First-principles data

Calculations on SZr2 (space group P63/mmc, no. 194) (under 2.5 GPa pressure) with HSE06 hybrid DFT yield a theoretical band gap of 0.00 eV. With HSE06 hybrid DFT, we obtain for Cd3HgS2Se2 (space group R3m, no. 160) (biaxially strained by +0.8% in the (11-20) plane) a theoretical band gap of 1.11 eV. Calculations on As3Ga5NSb (space group R3m, no. 160) with HSE06 hybrid DFT yield a theoretical band gap of 0.00 eV. Calculations on CsCl-type lead sulfide (under 1.5 GPa pressure) with GGA-PBEsol yield a theoretical band gap of 0.00 eV. In experiments on PbS (Fm-3m) at ambient pressure, the band gap is 0.41 eV (powder, diffuse reflectance). With r2SCAN meta-GGA, we obtain for GaGe2Ru3 (space group P6/mmm, no. 191) a theoretical band gap of 0.00 eV. With HISS, we obtain for NiPt2Si3 (space group R3m, no. 160) (biaxially strained by -2% in the (11-20) plane) a theoretical band gap of 0.00 eV. Calculations on Mo2Co3 (space group R-3m) (on the lattice of Fe2Co3) with PBEsol+DMFT yield a theoretical band gap of 0.00 eV. With r2SCAN meta-GGA, we obtain for CoGa2O6 (space group Pnnm, no. 58) (FM) a theoretical band gap of 0.00 eV. Calculations on nickel carbodiimide (NiCN2) (space group P63/mmc, no. 194) (lattice fixed to that of PbCN2) with HSE06 hybrid DFT yield a theoretical band gap of 1.45 eV. Calculations on Ag3InPd3Sb (space group Imm2, no. 44) with vdW-DF3-opt2 yield a theoretical band gap of 0.00 eV. Calculations on SiBi4Se7 (space group P-3m1) (-1.5% biaxial strain in the (0001) plane) with SCAN0 yield a theoretical band gap of 1.54 eV. Calculations on D022 CrNi3 with GGA-PBEsol yield a theoretical band gap of 0.00 eV. Calculations on AsInNa (space group C2/m, no. 12) (biaxially strained by +1% in the (001) plane) with TM yield a theoretical band gap of 0.00 eV. With N12-SX, we obtain for Br2CsNa (space group P4/nmm, no. 129) (+1.5% biaxial strain parallel to (001), zero out-of-plane strain) a theoretical band gap of 4.99 eV. With HSE06 hybrid DFT, we obtain for C40 vanadium disilicide (+2% uniaxial strain parallel to [0001]) a theoretical band gap of 0.00 eV. As measured, unstrained VSi2 (P6222) has a band gap of 0 eV (a metal, no gap). With r²SCAN+D3(BJ), we obtain for bismuth telluride (Bi2Te3) (space group P-3m1, no. 164) (biaxially strained by +2% in the (0001) plane) a theoretical band gap of 0.72 eV. In experiments on unstrained Bi2Te3 (rhombohedral, R-3m), the band gap is 0.14 eV.